lutetium tungsten nitride (LuWN3) [C2/c]
functional: DFT (r2SCAN)
mean atomic volume: 15 Å³ per atom

Ni-Ti compound NiTi [Pnma]
functional: DFT (PBEsol)
mean atomic volume: 13 Å³ per atom
measured: NiTi (P21/m): volume = 13.70 Å³/atom (diffraction)

scandium germanide (ScGe2) [Cmcm], (100)-oriented surface, 7.7 Å film
functional: HISS
average DOS within approximately ±0.2 eV of the Fermi level: 0.450 states/eV per atom

Sr-Mg-Ni compound SrMg11Ni [C2/m], point defect V_Ni^{0}, 52-atom cell
functional: hybrid DFT (HSE06)
average DOS within approximately ±0.4 eV of the Fermi level: 0.452 states/eV per atom

Ru-Co-Cu-Al compound Ru2Co2CuAl5 [P4/mmm]
functional: DFT (r2SCAN)
lattice parameter a: 2.959 Å
lattice parameter c: 14.24 Å

Pt5PbP [P4/mmm]
functional: r2SCAN+SOC
calculated energy gap: 0.0 eV

CuAlTe2 [I-42d], Cr substituting for Cu, 1 in 8
functional: hybrid DFT (HSE06)
remark: doubtful: it includes the strain energy of another functional's geometry
substitutional energy: 0.3 eV

Cr5BSi3 [P63/mcm], Ti substituting for Cr (8-fold site), 1 in 20
functional: BEEF-vdW
remark: doubtful
total magnetization of the cell: 9.831 μ_B

Au-Hf compound AuHf [P4/nmm], (001)-oriented surface, 12.5 Å film
functional: DFT (LDA)
remark: doubtful: it includes the strain energy of another functional's geometry
E_surf: 2.9 J/m2

BaNiAuP [P4/nmm], (100) surface, 7.7 Å film
functional: PET-OMat-S (machine-learned potential)
E_surf: 0.6 J/m2

Mg-Pd-Zn compound Mg5PdZn2 [Fmmm], point defect Ni_Pd, 1 in 4
functional: optB88-vdW
average DOS within approximately ±0.4 eV of the Fermi level: 0.325 states/eV per atom

tantalum niobium molybdenum carbide (Ta5Nb2MoC8) [C2/m], point defect V_C^{0} (next to 2 Nb and 4 Ta), 32-atom cell
functional: DFT (r2SCAN)
average outward displacement of the defect's nearest neighbors: 0.043 Å
max. displacement of host atoms: 0.117 Å

Ba2Rh3IrSn4 [P-4m2], Cd substituting for Sn (site 2 of 3), 1 in 16
functional: DFT (r2SCAN)
average DOS within approximately ±0.4 eV of the Fermi level: 0.574 states/eV per atom

Mn3Sb2 [R-3m]
functional: vdW-DF-cx+SOC
calculated energy gap: 0.0 eV

HfZn3Ga3 [R-3m], Cd substituting for Ga, 1 in 12
functional: PET-MAD-S 1.6 (machine-learned potential)
substitutional energy: 0.8 eV

Hf3In2Ir2PdZn [Amm2]
functional: DFT (r2SCAN)
ΔE_f: -0.7 eV/atom

zirconium cobalt germanide (ZrCo4Ge6) [I-42m], (100)-oriented surface, 9.2 Å film
functional: r2SCAN+rVV10
work function φ: 4.6 eV

ordered TiW0.5Mo0.5Se4 [Imm2], point defect Cl_Se (site 3 of 4), 1 in 16
functional: optB88-vdW
average DOS within approximately ±0.4 eV of the Fermi level: 0.365 states/eV per atom

Ni-Au compound NiAu3 [P4/mmm], (110)-oriented surface, 6.1 Å film
functional: DFT (r2SCAN)
work function φ: 5.2 eV

Rh-Sn compound Rh2Sn [Pnma], (110)-oriented surface, 6.7 Å film
functional: DFT (PBEsol)
E_surf: 1.8 J/m2

Zr-Rh-Cu-Al compound Zr3RhCu2Al3 [P-62m]
functional: MACE-MPA-0 (machine-learned potential)
G_H: 53.06 GPa
Young's modulus E in the Hill approximation: 137.6 GPa
elastic stiffness constant C11: 172.1 GPa
elastic stiffness constant C12: 69.52 GPa
elastic stiffness constant C13: 94.04 GPa
elastic stiffness constant C33: 158.2 GPa

ordered Cd0.25Hg0.75Te [P-4m2]
functional: DFT (r2SCAN)
lattice parameter a: 4.651 Å
lattice parameter c: 13.11 Å

N2OTi6 [P-31m], point defect Bi_Ti, 5.56% Bi
functional: PBEsol+DMFT
largest screened d-shell local moment in the paramagnetic phase: 0.120 μ_B
maximum short-time (τ = 0) d-shell moment: 1.560 μ_B

thortveitite-type As2Co2O7 (110), 9.9 Å film
functional: DFT (r2SCAN)
magnetic moment per atom: 0.5 μB/atom